PBEsol predicts that Ti2Mo2C3 in C2/m (+2.25% biaxial strain in the (001) plane, other dimensions held) has a density of electronic states g(E) within roughly 0.2 eV on either side of the Fermi level of 0.405 states/eV per atom, a strain energy of 19.06 meV/atom and a direction-averaged in-plane stress σip (positive for tension) of 11.46 GPa.
DD-RSH-CAM predicts that Cs1 Li2 Rb1 Se2 in #99 (cell parameters taken from CsRbLi2S2) has a calculated bandgap energy of 4.21 eV.
r2SCAN predicts that Ge1 Mg4 O8 Sn1 in #216 has a highest phonon frequency at q = 0 for the cell used in the calculation of 778.4 cm-1 and a mixing energy relative to Mg2GeO4 and Mg2SnO4 in the Fd-3m structure of 12.64 meV/atom.
In experiments on TiO2 (P42/mnm), the volume is 10.41 Å³/atom (diffraction). GFN1-xTB (tight binding) predicts that titanium dioxide(B) has a cell volume per atom of 10.6 Å^3/atom.
r2SCAN gives C3 Si4 Sn3 in #160 (+3% biaxial strain parallel to (0001)) a length of lattice vector a of 3.763 Å, a cell length c of 45.99 Å, a density of 4.456 g/cm3, an avg. NN distance rNN of 2.084 Å, a shortest bond length from Sn to its first coordination sphere of 2.288 Å and a d_max from Sn to its first coordination shell of 2.818 Å.
In the lab, NaAuF4 (I4/mcm) shows a volume of 13.90 Å³/atom (diffraction). r2SCAN+D3(BJ) predicts that sodium tetrafluoroaurate in #140 has a cell volume per atom of 13.4 Å^3/atom.
PET-MAD-S 1.6 (machine-learned potential) gives H1 La1 S2 in #11 a cell volume per atom of 22.3 Å^3/atom.
PBEsol predicts that KNaCdSnS4 in I-4 has a one-third of the trace of the high-frequency dielectric tensor of 4.833, a direction-averaged n(0) of 2.199 and an extraordinary minus ordinary refractive index of -0.078.